| Formula | Symmetry | Case | Functional | Remark | Result | expt. |
|---|---|---|---|---|---|---|
| Al3PAs2 | Imm2 | -1.5% uniaxial strain along [010], other dimensions held | PBEsol | without LO-TO splitting | highest phonon wavenumber at q = 0 (without LO–TO splitting) 428 cm⁻¹ | - |
| Bi4Te3Se3 | - | sheet, +2.25% biaxial strain in its plane | HSE06@PBE | - | valence band maximum below the vacuum level 6.04 eV | - |
| Hf2ZrTiN4 | Cm | -3% biaxial strain in the (001) plane | LDA | - | longest Hf bond length in the first coordination shell 2.262 angstrom; lattice strain perpendicular to the (001) planes 2.252 % | - |
| Pt3NiAl4 | R3 | +1% biaxial strain in the (0001) plane, other dimensions held | PBE | - | calculated energy band gap 0.00 eV | - |
| InGa3Al3P7 | Cm | - | PBEsol | - | calculated direct gap E_g,dir 1.524 eV | - |
| TaC | P63mc | started as P63mc (form 1) | PET-OMAD-S (machine-learned potential) | - | enthalpy of formation -0.06 eV/atom | TaC (Fm-3m): formation enthalpy -35 kcal/mol, or -0.759 eV/atom (298 K) |
| monoclinic Mn2OSe | C2, #5 | at the lattice parameters of Cu2OSe | LDA | - | average nearest-neighbour interatomic distance 2.008 angstrom; Mn-site bond length averaged over the 2 nearest neighbours 1.878 angstrom | - |
| B2 AuLi | - | - | PBE | - | electronic DOS in a window of about ±0.4 eV centered on the Fermi energy 0.233 states/eV per atom; highest Γ-point phonon frequency of the simulation cell 415.9 cm⁻¹ | - |
| trigonal AlGaN2 | P3m1, #156 | under biaxial strain of -1% in the (0001) plane | PBE+D3 | - | average volume per atom 10.9 Å³/atom | - |
| rock-salt BrNa | Fm-3m, #225 | - | WC | - | calculated energy band gap 4.19 eV | band gap 7.1 eV |
| monoclinic Co2Ge8Ni3Pd3 | Pm, #6 | - | PBE | - | electronic DOS in a window of about ±0.4 eV centered on the Fermi energy 0.380 states/eV per atom | - |
| cubic F6K2NaW | Fm-3m, #225 | - | PET-OMat-S (machine-learned potential) | - | Hill shear modulus 19.34 GPa; aggregate Young's modulus Y (VRH) 49.71 GPa; C11 82.03 GPa; C12 16.86 GPa; C44 13.44 GPa | - |
| MoS4Sn | - | isolated sheet | HSEsol | doubtful: this k-mesh is coarse for a metal | work function Φ 5.95 eV | - |
| rhombohedral GeSi | R3m, #160 | under biaxial strain of +2.4% in the (0001) plane | PBEsol | - | average volume per atom 22.3 Å³/atom | - |
| cubic HfO6PbSr2 | Fm-3m, #225 | at the lattice parameters of Sr2TiPbO6 | r²SCAN | - | calculated energy band gap 3.97 eV | - |
| orthorhombic BrSSb | Pnma, #62 | under biaxial strain of +1% in the (010) plane | PBE+D3(BJ) | - | average volume per atom 26.5 Å³/atom | unstrained BrSSb (Pnma): volume 26.75 Å³/atom (diffraction) |
| AuCuSn2 | P-3m1 | -0.8% biaxial strain in the (0001) plane | LDA | - | average volume per atom 19.6 Å³/atom | - |
| hexagonal GeHfRh | P-62m, #189 | - | r²SCAN | - | average volume per atom 16.3 Å³/atom | - |
| monoclinic S3Sb4Se3 | P2_1/m, #11 | under biaxial strain of +0.5% in the (001) plane | r2SCAN+D3(BJ) | - | hole conductivity effective mass (directional harmonic mean) 0.858 mₑ; strain-induced change in total energy 0.266 meV per atom; mean biaxial stress (tension positive) 0.370 GPa | - |
| monoclinic HfSe4Zr | C2/m, #12 | under biaxial strain of +1.5% in the (100) plane | rev-vdW-DF2 | - | strain-induced change in total energy 4.699 meV per atom; mean biaxial stress (tension positive) 1.924 GPa | - |
| SnSiO4 | C2 | +1% uniaxial strain along [001] | PBEsol | - | average volume per atom 18.3 Å³/atom | - |
| trigonal Bi2GeSb2Te7 | P-3m1, #164 | - | MACE-MPA-0 (machine-learned potential) | doubtful: it includes the strain energy of another functional's geometry | enthalpy of formation -0.20 eV/atom | - |
| monoclinic Al2NbS8Ta | C2, #5 | - | HSE06@PBE | - | calculated energy band gap 2.66 eV | - |
| MnAl | Pm-3m | - | PBE | without LO-TO splitting | highest phonon wavenumber at q = 0 (without LO–TO splitting) 335 cm⁻¹ | - |